Computed values

Q: What does RS-DDH give for SrGeN2 [I-42d]?
A: The computed largest gap near E_F is 4.049 eV and the computed electronic gap between occupied and empty levels is 4.049 eV.

Q: What does r²SCAN give for Ga7AlN6P2 [Cm]?
A: The computed largest gap near E_F is 0.231 eV and the computed electronic gap between occupied and empty levels is 0.231 eV.

Task: estimate the HSE result for ordered LiCdP0.5Sb0.5 [R3m].
Answer: computed largest gap near E_F 0.405 eV and computed electronic gap between occupied and empty levels 0.405 eV

Q: What does r²SCAN+rVV10 give for Li_Sn in SnB2O3F2 [P31m] (1 out of 8)?
A: The computed largest gap near E_F is 5.033 eV and the computed electronic gap between occupied and empty levels is 0.000 eV.
In the lab, undoped SnB2O3F2 (P31m) shows a band gap of 5.1 eV (powder, UV-vis reflectance).

Task: estimate the GW (G₀W₀@r²SCAN) result for V_Cs^× in Cs2N3Br [P4/mbm] (periodic cell with 24 atoms) (remark: doubtful: a single step from semilocal orbitals may not be sound here).
Answer: computed largest gap near E_F 4.501 eV and computed electronic gap between occupied and empty levels 1.123 eV

Task: estimate the HSE result for Sn_Si (site 5 of 8) in GeSi8C [Cm] (6.25% Sn doping).
Answer: computed largest gap near E_F 0.286 eV and computed electronic gap between occupied and empty levels 0.286 eV

Task: estimate the TM result for ordered Cd0.625Zn0.375Se [P3m1].
Answer: computed largest gap near E_F 0.875 eV and computed electronic gap between occupied and empty levels 0.875 eV

Q: What does WC give for Si_Sn in SrSnO3 [Imma] (25% Si doping)?
A: The computed largest gap near E_F is 1.799 eV and the computed electronic gap between occupied and empty levels is 1.799 eV.
When undoped SrSnO3 (Pnma) is measured, the band gap is 4.1 eV.

Task: estimate the rSCAN result for RaSrHfSnO6 [F-43m].
Answer: computed largest gap near E_F 4.554 eV and computed electronic gap between occupied and empty levels 4.554 eV

Task: estimate the DD-PBE0 result for Br_Cl in BaH2O7Cl2 [C2/c] (1 out of 4).
Answer: computed largest gap near E_F 8.831 eV and computed electronic gap between occupied and empty levels 8.831 eV

Q: What does DFT-LDA give for Cd_Sc (site 2 of 2) in ScInGaN3 [P3m1] (1 out of 6)?
A: The computed largest gap near E_F is 1.059 eV and the computed electronic gap between occupied and empty levels is 0.000 eV.

Q: What does vdW-DF-cx give for Sb_Pb in PbHgSSe [P3m1] (11.1% Sb doping)?
A: The computed largest gap near E_F is 0.619 eV and the computed electronic gap between occupied and empty levels is 0.000 eV.

Q: What does PBE0 give for Ga substituting for In in HgInPSe [R3m] (14.3% Ga) (remark: doubtful: differences from other cells or methods may come from unequal k-meshes, smearings or other settings)?
A: The computed largest gap near E_F is 1.246 eV and the computed electronic gap between occupied and empty levels is 1.246 eV.

Q: What does HSE give for N_O in Ba2UNiO6 [Fm-3m] (1 out of 18) (remark: doubtful)?
A: The computed largest gap near E_F is 1.203 eV.

Q: What does HSE give for a neutral N vacancy (site 4 of 4) in Sc5Ga2N7 [C2/m] (42-atom cell)?
A: The computed largest gap near E_F is 0.893 eV and the computed electronic gap between occupied and empty levels is 0.000 eV.

Q: What does HSE give for Te_Ti in tetragonal Mg2TiO4 (1 out of 4)?
A: The computed largest gap near E_F is 2.906 eV and the computed electronic gap between occupied and empty levels is 2.906 eV.

Task: estimate the HSE06+D3(BJ) result for HfS3 [P2_1/m].
Answer: computed largest gap near E_F 1.975 eV and computed electronic gap between occupied and empty levels 1.975 eV
Experimentally, it has an optical gap of 2.8 eV (ZrSe3 type, optical absorption).

Q: What does r²SCAN give for LaAlTa2O8 [Cm]?
A: The computed largest gap near E_F is 3.859 eV and the computed electronic gap between occupied and empty levels is 3.859 eV.

Q: What does DD-PBE0 give for Mo_Ga (site 1 of 2) in beta-Ga2Se3 (1 out of 12)?
A: The computed largest gap near E_F is 1.081 eV, the computed electronic gap between occupied and empty levels is 1.081 eV, the net spin magnetic moment per cell is 1 μB and the maximum site-projected spin moment is 0.776 μB.
In experiments on undoped Ga2Se3 (β, Cc), the band gap is 1.98 eV (300 K, indirect, optical absorption).

Task: estimate the HSE result for V_Te^× (next to 4 Zn) in ordered Cd0.5Zn0.5S0.625Te0.375 [P3m1] (periodic cell with 48 atoms) (remark: doubtful).
Answer: computed largest gap near E_F 0.425 eV

Q: What does optB88-vdW give for S_i^× in ordered W0.75Mo0.25S0.75Se1.25 [Pm] (periodic cell with 24 atoms)?
A: The computed largest gap near E_F is 0.664 eV and the computed electronic gap between occupied and empty levels is 0.664 eV.

Q: What does r²SCAN give for P_N (site 1 of 4) in Sr2TaN3 [C2/c] (1 out of 12)?
A: The computed largest gap near E_F is 2.418 eV and the computed electronic gap between occupied and empty levels is 2.418 eV.

Q: What does ωB97X give for PdS [P42/mmc]?
A: The computed largest gap near E_F is 5.270 eV and the computed electronic gap between occupied and empty levels is 5.270 eV.
Measurements on PdS (P42/m) find a band gap of 1.6 eV.

Q: What does r²SCAN give for Na substituting for Mg (site 1 of 2) in CsMgH3 [R-3m] (16.7% Na)?
A: The computed largest gap near E_F is 3.090 eV and the computed electronic gap between occupied and empty levels is 0.000 eV.